Calculated properties

compound & symmetry & system & method & remark & result & observed \\
\hline
H2MnO2 & C2/m & - & LDA+U & - & maximum atom-resolved spin moment 4.627 Bohr magnetons & H2MnO2 (P-3m1): ordered moment 4.95 μB (powder, for Mn, low-temperature magnetic structure determination) \\
PtSc & #221 & same cell size and shape as ScRu & GGA-PBEsol & doubtful & DOS within ~0.2 eV of E$_{F}$ 0.569 states/eV per atom & - \\
kesterite SnZnCu$_{2}$Se$_{4}$ & #82 & biaxial ε$_{∥}$ = +2.4%, (001) plane & PBEsol+U & doubtful: the gap is so narrow that the bands may be crossed or inverted & calculated minimum direct band gap 0.110 eV & unstrained SnZnCu2Se4 (I-4): band gap 1.0 eV (direct) \\
Al4P2AsSb & Pmm2 & - & SevenNet-l3i5 (machine-learned potential) & without LO-TO splitting & maximum zone-center phonon frequency (no LO-TO splitting) 375 cm⁻¹ & - \\
Mn$_{6}$Ta$_{7}$Si$_{8}$ & #10 & - & GGA-PBE & - & ΔE$_{f}$ -0.29 eV atom⁻¹ & - \\
Cu$_{3}$Ca$_{2}$Ba$_{2}$HgO$_{8}$ & #123 & biaxial ε$_{∥}$ = -0.5%, (001) plane & GGA-PBE & - & lattice strain perpendicular to the (001) planes 0.248 % & - \\
Zn$_{2}$MgSe$_{3}$ & #44 & +4.5% strain along the [001] axis, no transverse cell relaxation & GGA-PBEsol & - & direction-averaged hole mass m$_{h}$ (harmonic mean) 0.289 m₀; E(ε) − E(0) 10.88 meV/atom; uniaxial stress (+ tensile, − compressive) 3.371 GPa & - \\
SnMg$_{2}$SiO$_{6}$ & #146 & - & SevenNet-0+D3(BJ) (machine-learned potential) & - & mean atomic volume 10.1 Å³ per atom & - \\